Cs2Co2Se2Cl (I4/mmm) / r2SCAN+rVV10 / volume 25.7 Å³ per atom
Ni2ZnGa (Fm-3m), NM calculation / r²SCAN / volume 11.7 Å³ per atom
Si2P2Se (Cmc2_1) / r²SCAN / volume 21.4 Å³ per atom
Nb3InH (Ama2) / r²SCAN / volume 15.5 Å³ per atom
ScVGe (I4/mmm) / r²SCAN / volume 17.0 Å³ per atom
body-centered cubic lead / r²SCAN / volume 31.0 Å³ per atom [lab value: Pb (Fm-3m): volume 30.32 Å³/atom (diffraction)]
YHgTl (P-3m1) / r²SCAN / volume 25.8 Å³ per atom
K2FeIO6 (Fm-3m) / GGA-PBE / volume 12.6 Å³ per atom
BiSe (Fm-3m) / r2SCAN+rVV10 / volume 28.3 Å³ per atom [lab value: volume 26.87 Å³/atom (diffraction)]
CdZn2InTe4 (R3m) / r²SCAN / volume 30.9 Å³ per atom
Nd2MoO6 (I41/acd) / r2SCAN+rVV10 / volume 14.1 Å³ per atom
Lu4B3C4 (C2/m) / r²SCAN / volume 12.5 Å³ per atom
LiTl2GaF6 (Fm-3m) / HSE06 / volume 14.3 Å³ per atom
Sr2SiS4 (P2_1/m) / r²SCAN / volume 24.6 Å³ per atom
Bi5As3Te3 (R3m) / r2SCAN+rVV10 / volume 30.3 Å³ per atom
CaSmAlO4 (I4mm) / r2SCAN+rVV10 / volume 11.4 Å³ per atom